Calculated properties

According to N12-SX, the lithium ruthenium arsenide LiRuAs (P-62m) has a theoretical band gap E_g of 0.0 eV.

At the GGA-PBEsol level, Pt3Al (Pm-3m) (-2.25% uniaxial strain along [111]) shows a theoretical band gap E_g of 0.0 eV.

According to r²SCAN, Lu3SeS2 (P-3m1) has a phonon resistivity ρ_ph perpendicular to c at T = 300 K of 47.25 μΩ-cm, a phonon-limited resistivity along the c axis at 300 K of 52.79 μΩ-cm, an e-ph coupling constant of 0.983 and a conduction-electron mean free path at 300 K of 2.767 nm.

At the r²SCAN level, the indium aluminum gallium oxide InAlGa2O6 (Cm) shows a cell volume per atom of 11 A^3/atom.

At the M11-L level, GaBP2 (Cm) shows an effective mass of electrons of 0.35 m_e.

According to r²SCAN, CdAgRhH6 (F-43m) has an effective mass of electrons of 0.60 m_e.

At the GGA-PBEsol level, intermetallic TaTi2Mo9 (Immm) shows a speed of sound (longitudinal, polycrystalline) of 5.972 km/s, a transverse acoustic velocity v_T in polycrystalline form of 2.957 km/s and an elastic-constant Debye temperature T_D of 397.0 K.

At the HSE06 level, RbTlPdF3Br (Pm) ((001)-plane biaxial strain: -1%) shows a theoretical direct band gap of 2.895 eV.

In experiments on AgAlO2 (P63/mmc), the volume is 11.09 Å³/atom (diffraction). At the GGA-PBEsol level, delafossite AgAlO2 (R-3m) shows a cell volume per atom of 11 A^3/atom.

At the HSE06+D3(BJ) level, Ca2CdI6 (C2/m) shows a cell volume per atom of 37 A^3/atom.

Experimentally, GaAl3N4 (alloy, P63mc) has a band gap of 5.2 eV (film, doped, 295 K, photoluminescence). At the RS-DDH level, GaAl3N4 (R3m) (-1% biaxial strain in the (0001) plane) shows a theoretical band gap E_g of 4.7 eV.

According to HSE06, intermetallic Mg6Au2Pd (P-3m1) has a near-Fermi-level density of states (DOS, window half-width ≈ 0.2 eV) of 0.261 states/eV per atom.